DFT results

## ZrTiBe4 in F-43m
r²SCAN results
ΔEf: -0.18 eV/atom

## Au1 Rb1 Se2 in P4/mbm, #127
HSEsol results
ΔEf: -0.65 eV/atom

## Cu1 Ni2 Zr1 in Cmcm, #63
r²SCAN results
mass density: 8.52 g cm⁻³
ΔE vs. competing phases: 47 meV/atom
crystal binding energy relative to isolated atoms: 5.03 eV/atom
DOS at the Fermi level: 0.42 per eV per atom

## Ba2 N4 Na3 Nb1 in C2/c, #15
r2SCANh results
mean atomic volume: 17.6 Å^3/atom

## β-CuSCN in P63mc, #186
HSE results
computed Eg (direct): 3.63 eV
measured: CuSCN (rhombohedral beta-CuSCN, R3m): smallest direct gap 3.84 eV (film, UV-vis absorption)

## Be3GaAsTe3 in R3m
r²SCAN results
ΔEf: -0.45 eV/atom

## Li2CaF4 in Cmcm
r²SCAN results
K0: 68 GPa

## ScAg2Al in Fm-3m
r²SCAN results
modulus of rigidity (G): 33 GPa
tensile modulus: 89 GPa

## Li1 O3 Ru1 in R32, #155
r²SCAN results
largest atomic magnetic moment: 1.23 μ_B
saturation magnetisation μ_0M_s: 0.00 T
energy gain of the FM state over the most stable alternative spin configuration: -272.2 meV per magnetic atom

## Br4 Eu3 S1 in Amm2, #38
r2SCAN+rVV10 results
mass density: 5.53 g cm⁻³
ΔE vs. competing phases: 115 meV/atom
crystal binding energy relative to isolated atoms: 4.28 eV/atom

## TiSnS3 in P21/c
r2SCAN+rVV10 results
mean atomic volume: 22.5 Å^3/atom

## Al7 Be8 Co8 Nb6 in Fm-3m, #225
GGA-PBEsol results
magnetic moment: 0.00 μB/atom

## As4 Ce1 Mg4 in C2/m, #12
GGA-PBE results
computed energy gap: 0.28 eV

## Hg12 Te7 in Amm2, #38
r²SCAN results
mean atomic volume: 33.6 Å^3/atom

## Be2 Zr1 in P6/mmm, #191
r²SCAN results
mass density: 4.43 g cm⁻³
ΔE vs. competing phases: 23 meV/atom
crystal binding energy relative to isolated atoms: 4.62 eV/atom
DOS at the Fermi level: 0.56 per eV per atom
measured: density 4.429 g/cm³ (X-ray density)

## α-LiN3
HSE results
magnetic moment: 0.00 μB/atom